Crystal	Symmetry	Method	Result	observed
CaMn<sub>2</sub>O<sub>4</sub> marokite	-	r2SCAN0	Debye temperature 645 K	-
geikielite (MgTiO<sub>3</sub>)	R-3	MS2	elastic constant C33 282 GPa; elastic constant C44 85.2 GPa; elastic constant C66 99.8 GPa	-
SrO<sub>2</sub>	I4/mmm	r2SCAN	lattice constant c 6.679 Å	c = 6.59 Å (CaC2 type)
Rb<sub>3</sub>Nb<sub>2</sub>AsSe<sub>11</sub>	Cc	BEEF-vdW	calculated band gap 1.24 eV	-
chalcopyrite CdSiAs2	I-42d	PBE0	calculated least direct gap 2.04 eV	band gap = 1.55 eV (chalcopyrite, at Γ)
Os<sub>2</sub>Si<sub>3</sub>	Pbcn	MACE-MPA-0 (a learned potential that was trained on PBE), at its own relaxed structure and not DFT's	volume 14.1 Å³ per atom	volume = 13.74 Å³/atom (diffraction)
filled skutterudite LaRu<sub>4</sub>Sb<sub>12</sub>	-	r2SCAN	lattice constant a 9.341 Å	a = 9.27 Å (filled skutterudite)
TaCl3	C2/m	optB88-vdW	formation energy -1.43 eV per atom	TaCl3 (phase not stated): formation enthalpy = -130.5 kcal/mol (298 K)